At the SevenNet-l3i5+D3(BJ) (machine-learned potential) level, CaF2 in Pmc21 shows a formation energy per atom of -3.86 eV/atom. In the lab, CaF2 (fluorite, Fm-3m) shows a formation enthalpy of -1219.6 kJ/mol (298.15 K).
At the LDA level, ZnMnSb₂O₇ in No. 5 shows a largest single-site spin moment (m_max) of 4.650 μ_B.
According to PBE0@PBE, WO₃ in No. 221 (+2% (110) biaxial strain, out-of-plane dimension fixed) has a computed electronic band gap of 2.70 eV. In the lab, unstrained WO3 (monoclinic, P21/c) shows a band gap of 2.8 eV.
According to MACE-MPA-0 (machine-learned potential), SnNi₄Si₃ in No. 146 has an elastic tensor component C44 of 11.30 GPa.
According to MACE-MPA-0 (machine-learned potential), NiCoFe₂ in No. 65 has an atomic volume of 11.5 Å³/atom.
According to r²SCAN+D3(BJ), SrTiO3 in P63/mmc has an average electron effective mass of 0.68 m₀. As measured, SrTiO3 (Pm-3m) has an electron mass of 1.5 mₑ (a cyclotron mass, at a low temperature, by quantum oscillations, on electron-doped single crystals).
At the r²SCAN+rVV10 level, Ti2SSe3 in P3m1 shows an average DOS within approximately ±0.2 eV of the Fermi level of 0.221 states/eV per atom.
At the LDA level, a 2D sheet of InBiSnTe₄ (under an in-plane biaxial strain of -0.75%) (remark: doubtful) shows a VBM depth below vacuum of 4.92 eV.
At the r²SCAN level, CdZnS2 in P3m1 (-3.6% uniaxial strain along [1-100]) shows a computed electronic band gap of 1.85 eV.
At the PET-OMat-S (machine-learned potential) level, CuAgAl₂ in No. 187 shows a K0 of 102 GPa.
At the r²SCAN level, VCoAgO₄ in No. 62 shows a largest single-site spin moment (m_max) of 2.680 μ_B.
According to PBEsol, Mg3SeTe2 in P3m1 has an atomic volume of 30.8 Å³/atom.
At the r²SCAN level, Al₃Ga₂InP₆ in No. 157 shows an average electron effective mass of 0.31 m₀.
At the PBEsol level, Pd₄SiGe in No. 187 (6 GPa) shows a dilatation ΔV/V of -2.952 %.
According to SevenNet-0 (machine-learned potential), NiIrGeSi in No. 6 (remark: doubtful: it relaxed to a cell whose proportions differ from the given one's by over 8%) has a K0 of 173 GPa.
At the LDA level, SnZnCu₂O₄ in No. 99 shows an average DOS within approximately ±0.2 eV of the Fermi level of 0.307 states/eV per atom.